Calculated properties

NiY2Si2 [Cmcm]; r²SCAN; atomic volume: 20 Å³/atom
V6SeS11 [P31m]; r2SCAN+rVV10; atomic volume: 18 Å³/atom
LiCd4Bi3 [R-3m]; r²SCAN; atomic volume: 29 Å³/atom
Th2Co2I [P63/mmc], no spin; r2SCAN+rVV10; atomic volume: 24 Å³/atom
EuAsO4 [I41/amd]; HSE06+D3; atomic volume: 13 Å³/atom; vs observed: volume = 13.62 Å³/atom (295 K, diffraction)
NaHS (sodium sulfhydrate) [P21/m]; r2SCAN+rVV10; atomic volume: 17 Å³/atom
Mg2PbCl6 [P-31m]; r2SCAN+rVV10; atomic volume: 25 Å³/atom
half-Heusler MgLiP; LAK; atomic volume: 18 Å³/atom
9R-barium manganese trioxide; r²SCAN; atomic volume: 13 Å³/atom; vs observed: volume = 12.93 Å³/atom (diffraction)
MnN2H4 [C2/m]; r²SCAN; atomic volume: 10 Å³/atom; vs observed: MnN2H4 (I41/acd): volume = 9.42 Å³/atom (diffraction)
MgK4P2 [R-3m]; r²SCAN; atomic volume: 37 Å³/atom
AlBaBO4 [P63]; r²SCAN; atomic volume: 13 Å³/atom